Calculated properties

Q: What does GW (G0W0 from PBE) give for VCoSi [F$\bar{4}$3m, #216] (+3% strain applied along the [001] axis)?
A: The calculated minimum vertical band gap is 1.612 eV.

Q: What does DFT-LDA give for Mn$_{6}$MgInC$_{2}$ [Fm$\bar{3}$m, #225] (without spin polarization)?
A: The calculated bandgap is 0.00 eV.

Experimentally, Co2FeGa (Fm-3m) has a volume of 11.80 Å³/atom (diffraction).
Q: What does PET-OMat-S (machine-learned potential) give for Heusler Co$_{2}$FeGa?
A: The atomic volume is 11.7 Å³ per atom.

Q: What does GGA-PBEsol give for In$_{5}$Ga$_{3}$Te$_{8}$ [C2, #5] (under biaxial strain of +0.8% in the (100) plane)?
A: The maximum first-shell In–neighbour separation r$_{max}$ is 3.237 angstrom and the lattice strain perpendicular to the (100) planes is -0.367 %.

Task: estimate the MACE-MPA-0 (machine-learned potential) result for InAlO$_{3}$ [R32, #155] (under biaxial strain of -0.8% in the (11$\bar{2}$0) plane).
Answer: strain energy E$_{s}$ 1.417 meV/atom and mean in-plane normal stress in the tension-positive convention -2.594 GPa

Experiment gives unstrained Te (P3121) a band gap of 0.34 eV (crystalline Te).
Q: What does HSEsol give for trigonal Te [P3221] (+1.2% uniaxial strain along [0001])?
A: The calculated minimum vertical band gap is 0.484 eV.

Task: estimate the PBE+U result for Ca2FeVO6 [C2/m].
Answer: ΔH$_{f}$ -2.68 eV per atom

Task: estimate the PET-OMat-S (machine-learned potential) result for ScInAlN$_{3}$ [I4mm, #107] (under biaxial strain of +0.5% in the (001) plane).
Answer: strain energy E$_{s}$ 0.486 meV/atom and mean in-plane normal stress in the tension-positive convention 1.377 GPa

Q: What does r2SCAN+rVV10 give for WMo3Se8 [Pmm2]?
A: The a is 3.308 angstrom, the unit cell dimension b is 13.12 angstrom, the c is 5.731 angstrom, the theoretical density is 7.367 g/cm3, the mean nearest-neighbour (NN) spacing is 2.530 angstrom and the shortest W nearest-neighbour distance is 2.528 angstrom.

Task: estimate the r2SCAN+rVV10 result for InB$_{4}$N$_{5}$ [R3m, #160].
Answer: D(E) averaged from about 0.2 eV below to about 0.2 eV above E$_{F}$ 0.164 states/eV per atom

In the lab, SrRuO3 (Pnma) shows a shear modulus of 60.1 GPa (sound velocities) and a Young's modulus of 161 GPa (sound velocities).
Task: estimate the GGA-PBE result for cubic SRO.
Answer: D(E) averaged from about 0.2 eV below to about 0.2 eV above E$_{F}$ 0.503 states/eV per atom, spin polarisation in the vicinity of the Fermi level 1.21 %, G$_{VRH}$ 82.18 GPa, E$_{VRH}$ 211.2 GPa, elastic constant C$_{11}$ 310.5 GPa and elastic constant C$_{12}$ 90.46 GPa

Q: What does GGA-PBE give for Ta$_{3}$MnGa$_{2}$C [Fd$\bar{3}$m, #227]?
A: The ΔH$_{f}$ is -0.44 eV per atom.

Q: What does r²SCAN give for PbCd$_{2}$SeTe$_{2}$ [Imm2, #44]?
A: The atomic volume is 36.8 Å³ per atom.

Q: What does PBE0@PBE give for GeSiO$_{4}$ [I$\bar{4}$m2, #119]?
A: The calculated bandgap is 6.11 eV.

Task: estimate the GGA-PBEsol result for thortveitite-type indium germanate (uniaxial [010] strain of +2%, laterally clamped) (remark: without LO-TO splitting).
Answer: maximum zone-center phonon frequency (no LO-TO splitting) 966 cm-1

Experimentally, CoFe (Pm-3m) has an ordered moment of 2.8 μB (for Fe, ordered alloy, approximate, neutron diffraction and magnetization).
Task: estimate the GGA-PBE result for B2 CoFe [Pm$\bar{3}$m, #221].
Answer: D(E) averaged from about 0.2 eV below to about 0.2 eV above E$_{F}$ 0.693 states/eV per atom, spin polarisation in the vicinity of the Fermi level -57.53 % and largest atomic spin magnetic moment 2.794 Bohr magnetons

Q: What does DFT-LDA give for Si5Ge4Sn [R3m] (at 2 GPa)?
A: The D(E) averaged from about 0.2 eV below to about 0.2 eV above E$_{F}$ is 0.093 states/eV per atom.

Q: What does PET-OMAD-S (machine-learned potential) give for GeSb$_{2}$Se$_{4}$ [I$\bar{4}$m2, #119] (remark: doubtful: it includes the strain energy of another functional's geometry)?
A: The ΔH$_{f}$ is -0.16 eV per atom.

Task: estimate the PET-OMat-S (machine-learned potential) result for CoPd [P3m1, #156] (+1.2% strain applied along the [0001] axis).
Answer: strain energy E$_{s}$ 1.392 meV/atom and stress along the uniaxial loading direction (positive for tension) 2.787 GPa

Task: estimate the MACE-MPA-0 (machine-learned potential) result for Ba$_{2}$ZrSnO$_{6}$ [P4/mmm, #123].
Answer: atomic volume 15.0 Å³ per atom

Q: What does vdW-DF-cx give for NiAg$_{2}$Cu$_{4}$ [I4mm, #107] (at p = 12 GPa)?
A: The D(E) averaged from about 0.2 eV below to about 0.2 eV above E$_{F}$ is 0.326 states/eV per atom.

Task: estimate the GGA-PBEsol result for GeSn$_{4}$C [Imm2, #44].
Answer: atomic volume 25.7 Å³ per atom

Task: estimate the DFT-LDA result for a free-standing 2D crystal of mercuric iodide.
Answer: CBM effective mass 0.43 m₀

Task: estimate the MACE-MPA-0+D3(BJ) (machine-learned potential) result for In4Se3S [P3m1] (+1% uniaxial strain along [1-100], other dimensions held).
Answer: strain energy E$_{s}$ 0.637 meV/atom and stress along the uniaxial loading direction (positive for tension) 0.687 GPa

Experimentally, LiCuVO4 (Imma) has a = 5.652, b = 5.81, c = 8.75 Å (diffraction, on the paper's own axes).
Q: What does GGA-PBEsol give for orthorhombic lithium copper vanadate?
A: The a is 5.638 angstrom, the unit cell dimension b is 5.736 angstrom, the c is 8.711 angstrom, the theoretical density is 4.372 g/cm3, the mean nearest-neighbour (NN) spacing is 1.806 angstrom and the shortest O nearest-neighbour distance is 1.671 angstrom.

Task: estimate the GGA-PBE result for Pd$_{2}$SiGe [P2$_{1}$, #4].
Answer: calculated bandgap 0.00 eV

Q: What does GGA-PBE give for LiZr$_{3}$Se$_{6}$ [P$\bar{3}$m1, #164]?
A: The D(E) averaged from about 0.2 eV below to about 0.2 eV above E$_{F}$ is 0.283 states/eV per atom.

Task: estimate the GGA-PBE result for Al$_{3}$GaSb$_{4}$ [P$\bar{4}$3m, #215].
Answer: atomic volume 30.4 Å³ per atom

Task: estimate the GGA-PBEsol result for InGaAsSb [Cm, #8] (under biaxial strain of +2% in the (010) plane).
Answer: strain energy E$_{s}$ 7.757 meV/atom and mean in-plane normal stress in the tension-positive convention 2.082 GPa

Task: estimate the GGA-PBEsol result for a sheet of ZrSn2PtSe8 (+2.25% biaxial strain in its plane).
Answer: electron affinity χ 5.60 eV

Task: estimate the MACE-MPA-0 (machine-learned potential) result for TiNi$_{4}$As$_{2}$ [P4$_{2}$/mnm, #136] (+1.5% strain applied along the [110] axis).
Answer: atomic volume 13.2 Å³ per atom

Task: estimate the GGA-PBEsol result for copper indium oxide [P3m1, #156].
Answer: calculated bandgap 0.00 eV